* WAl$_{2}$ (space group Cmmm): DFT (r2SCAN) average DOS within approximately ±0.2 eV of the Fermi level 0.547 states/eV per atom
* ZrO2 (space group P42/nmc), +1% uniaxial strain along [110]: DFT (LDA) (remark: doubtful) hole effective mass (harmonic mean over directions) 1.493 m0
* CsBe$_{3}$MnF$_{9}$ (space group P-6c2): DFT (r2SCAN) largest single-site spin moment (m$_{max}$) 4.650 μB
* nickel arsenide (space group F-43m): DFT-PBE (remark: doubtful) Fermi velocity averaged over the Fermi surface 6.339 10⁵ m/s
* hexagonal boron nitride, uniaxial strain ε = +1.2% along [1-100]: GW (G₀W₀@PBE) calculated E$_{g}$^dir 5.051 eV; vs observed: BN (hexagonal (layered), P63/mmc): smallest direct gap = 6.42 eV (film, 300 K, photocurrent excitation spectroscopy)
* W$_{2}$MoO$_{9}$ (space group Cmmm), under biaxial strain of +1% in the (001) plane: PET-MAD-S 1.6 (machine-learned potential) cell volume per atom 15.2 Å³ per atom
* manganese silicon nitride (space group Pna2$_{1}$), under biaxial strain of +1.2% in the (001) plane: DFT (r2SCAN) largest single-site spin moment (m$_{max}$) 3.791 μB
* ordered InTe$_{0.25}$Se$_{0.25}$S$_{0.5}$, isolated sheet, uniaxial ΔL/L$_{0}$ = +2% along the in-plane direction orthogonal to a shortest lattice vector: HSE06@PBE (remark: doubtful) EA 4.32 eV
* Li$_{4}$WO$_{4}$ (space group I4/m): PET-OMat-S (machine-learned potential) modulus of rigidity (Hill average) 32.91 GPa, E$_{VRH}$ 86.47 GPa, second-order elastic constant C$_{11}$ 120.2 GPa, second-order elastic constant C$_{12}$ 62.81 GPa, second-order elastic constant C$_{13}$ 59.41 GPa, second-order elastic constant C$_{33}$ 98.03 GPa
* Si$_{3}$GeSn$_{2}$ (space group Imm2): MS2 cell volume per atom 25.2 Å³ per atom
* PtSTe (space group P-6m2): r2SCAN+rVV10 average DOS within approximately ±0.2 eV of the Fermi level 0.526 states/eV per atom
* GaAl2As2P (space group Cm), +3.6% uniaxial strain along [100], other dimensions held: DFT-PBE mean distance to the closest neighbouring atom 2.448 angstrom, shortest As nearest-neighbour distance 2.485 angstrom, largest As–ligand distance in the first coordination shell 2.551 angstrom
* ordered Sc$_{0.75}$In$_{0.25}$N (space group C2/m), (001) biaxial strain, ε$_{∥}$ = +2%, ε$_{⊥}$ = 0: DFT-PBEsol mean distance to the closest neighbouring atom 2.234 angstrom, shortest In nearest-neighbour distance 2.323 angstrom, largest In–ligand distance in the first coordination shell 2.359 angstrom
* Sb$_{2}$RuCoO$_{6}$ (space group P4mm), under 4 GPa: rev-vdW-DF2 relative volume change -9.989 %
* titanium orthosilicate (space group Cc): DFT-PBEsol (remark: doubtful) hole effective mass (harmonic mean over directions) 1.631 m0
* Re$_{3}$Te$_{2}$Se$_{2}$Br, isolated sheet, biaxially strained in plane by +1.5%: HSE06@PBE EA 4.71 eV
* KLaTi$_{2}$O$_{6}$ (space group P4/mmm): DFT-PBEsol mass density 5.224 g/cm3, mean distance to the closest neighbouring atom 2.097 angstrom
* In$_{2}$NP (space group Pmc2$_{1}$), uniaxial strain ε = +1% along [100]: DFT-PBEsol largest In–ligand distance in the first coordination shell 2.227 angstrom, strain averaged over the two transverse directions -0.294 %
* In$_{2}$WO$_{6}$ (space group P4$_{2}$/mnm): DFT-PBE lowest optical phonon frequency at Γ (imaginary shown as negative) 58.90 cm^-1
* TiVC$_{2}$ (space group P4/mmm): DFT (r2SCAN) ΔE$_{f}$ -0.78 eV/atom
* ordered CdS$_{0.6}$Se$_{0.4}$ (space group R3m): PBE+D4 CBM effective mass 0.09 m0
* Cd$_{2}$AsCl (space group R3m), (0001) biaxial strain, ε$_{∥}$ = +2.4%, ε$_{⊥}$ = 0: CHGNet 0.3.0+D3(BJ) (machine-learned potential) (remark: doubtful: it relaxed to a cell whose proportions differ from the given one's by over 8%) E(ε) − E(0) 8.558 meV per atom, average in-plane stress (tensile positive) 1.930 GPa
* Ru$_{7}$Co (space group P4/mmm), uniaxial strain ε = +1.6% along [001]: DFT (r2SCAN) average DOS within approximately ±0.2 eV of the Fermi level 1.099 states/eV per atom, E(ε) − E(0) 3.831 meV per atom, uniaxial stress σ (positive in tension) 5.714 GPa
* LaYTa2O8 (space group P2): DFT-PBE hole effective mass (harmonic mean over directions) 2.304 m0
* ordered Sn$_{0.5}$Ge$_{0.5}$ (space group P6$_{3}$/mmc): DFT (r2SCAN) average DOS within approximately ±0.2 eV of the Fermi level 0.501 states/eV per atom, modulus of rigidity (Hill average) 20.63 GPa, E$_{VRH}$ 55.38 GPa, structural energy difference relative to the P3m1 form 210.6 meV per atom, ν$_{VRH}$ 0.342, longitudinal acoustic velocity (polycrystalline average) 3.611 km/s
* Zn3CTe (space group Pmmm): DFT (LDA) cell volume per atom 16.7 Å³ per atom
* LiBaLuTeO$_{6}$ (space group F-43m), fixed LiBaPrTeO$_{6}$ cell: DFT-PBE mean distance to the closest neighbouring atom 2.134 angstrom, mean bond length between the Lu site and its 12 nearest neighbours 2.841 angstrom
* sapphire (alumina), (0001) biaxial strain, ε$_{∥}$ = -3.6%, ε$_{⊥}$ = 0: rigid-ion Morse (force field) E(ε) − E(0) 50.41 meV per atom, average in-plane stress (tensile positive) -29.12 GPa
* La2CuSi (space group P4/mmm): MACE-MPA-0 (machine-learned potential) lowest optical phonon frequency at Γ (imaginary shown as negative) 48.68 cm^-1
* ScSbO$_{4}$ (space group Cmmm), +5.4% [001]/[010] shear strain: DFT (LDA) CBM effective mass 0.32 m0
* ordered Sr$_{0.5}$Ca$_{0.5}$RuO$_{3}$ (space group Imm2), uniaxial strain ε = +0.75% along [100]: DFT-PBEsol cell volume per atom 11.6 Å³ per atom
* CuAsTe$_{2}$ (space group R-3m): SevenNet-0 (machine-learned potential) (remark: without LO-TO splitting) highest optical phonon frequency at Γ 148 cm^-1